Calculated properties

mTASK gives orthorhombic FeVO4 (iron vanadium oxide) (No. 74) a largest local magnetic moment (spin contribution) of 4.232 μ_B. As measured, FeVO4 (P-1) has an ordered moment of 4.51 μB (for Fe, the largest of three sites, along the ellipse's major axis, at 2 K, by neutron diffraction). r2SCAN meta-GGA gives the (11-20) face of trigonal KCrS2 (potassium chromium sulfide) (No. 164) (film 5.4 angstroms in thickness) a largest local magnetic moment (spin contribution) of 3.182 μ_B. HSE06 hybrid DFT predicts that the (100) face of orthorhombic BiMnO3 (bismuth manganese oxide) (No. 62) (film 8.4 angstroms in thickness) has a largest local magnetic moment (spin contribution) of 3.528 μ_B. GAM gives the (001) face of orthorhombic VAlF5 (vanadium aluminum fluoride) (No. 71) (film 11.3 angstroms in thickness) a largest local magnetic moment (spin contribution) of 2.740 μ_B. r2SCAN meta-GGA gives the (10-11) trigonal CoSb2O6 surface (No. 162) (film 9.4 angstroms in thickness) (remark: not the ground state) a largest local magnetic moment (spin contribution) of 2.733 μ_B. DFT (PBEsol) gives trigonal Ca3Fe3Si2SbO14 (No. 150) (remark: not the ground state) a largest local magnetic moment (spin contribution) of 3.743 μ_B. r2SCAN+D3(BJ) gives tetragonal CsCuF3 (cesium copper fluoride) (No. 127) a largest local magnetic moment (spin contribution) of 0.772 μ_B. DFT (PBEsol) predicts that rhombohedral GdTlSe2 (gadolinium thallium selenide) (No. 166) has a largest local magnetic moment (spin contribution) of 6.934 μ_B. EV93 predicts that rhombohedral InNiO3 (indium nickel oxide) (No. 161) has a largest local magnetic moment (spin contribution) of 0.843 μ_B. HISS predicts that the (110) face of monoclinic CoCr2Se4 (cobalt chromium selenide) (No. 12) (film 10.2 angstroms in thickness) has a largest local magnetic moment (spin contribution) of 3.275 μ_B. r2SCAN meta-GGA gives orthorhombic LuFeO3 a largest local magnetic moment (spin contribution) of 4.067 μ_B. In the lab, LuFeO3 (P63cm) shows an ordered moment of 2.84 μB (for Fe, 6 K, neutron diffraction). r2SCAN meta-GGA gives orthorhombic Fr3MnO4 (francium manganese oxide) (No. 44) a largest local magnetic moment (spin contribution) of 1.560 μ_B. HSE06 hybrid DFT predicts that a neutral Mg interstitial in Mg3MoO6 (R-3) (40-atom cell) (remark: doubtful: differences from other cells or methods may come from unequal k-meshes, smearings or other settings) has a largest local magnetic moment (spin contribution) of 0.576 μ_B. HISS predicts that the (11-20) face of rhombohedral CoRhF6 (cobalt rhodium fluoride) (No. 148) (film 7.4 angstroms in thickness) has a largest local magnetic moment (spin contribution) of 3.355 μ_B. r2SCAN+rVV10 gives the (11-20) trigonal BaFeTeO6 surface (No. 149) (film 7.6 angstroms in thickness) a largest local magnetic moment (spin contribution) of 3.975 μ_B. r2SCAN meta-GGA gives K2Mn3S4 (P2/c) (remark: not the ground state) a largest local magnetic moment (spin contribution) of 4.392 μ_B.